Computed values

| crystal | space group | case | theory | remark | result | measured |
|---|---|---|---|---|---|---|
| In5AlP6 | Pm | - | GGA-PBE | - | average electron effective mass 0.07 m0 | - |
| wurtzite GaN | P63mc | - | PBE0 | - | theoretical direct gap Eg,dir 3.508 eV | band gap = 3.4 eV (wurtzite, optical) |
| InGa3Se4 | P3m1 | - | PBE+D3(BJ) | - | cell volume per atom 25.7 Å^3/atom | - |
| Ni2Cu3Co3 | P-6m2 | using the Ni2Cu3Al3 cell parameters | GGA-PBE | - | theoretical band gap 0.00 eV | - |
| Sr2ZrTiO6 | Pmm2 | - | SevenNet-0 (machine-learned potential) | - | cell volume per atom 13.8 Å^3/atom | - |
| YTaO4 (yttrium tantalate) | P-4m2 | - | DFT-LDA | doubtful: it includes the strain energy of another functional's geometry | enthalpy of formation -3.55 eV per atom | YTaO4 (M' monoclinic, P2/c): formation enthalpy = -2067 kJ/mol (powder, 298 K, oxide melt solution calorimetry with literature oxide enthalpies) |
| YGa2Al3N6 | P3m1 | - | HSE06@PBE | - | theoretical band gap 3.31 eV | - |
| Ta3Nb3Ge2 | R32 | - | PET-OMAD-S (machine-learned potential) | - | bulk modulus 170 GPa | - |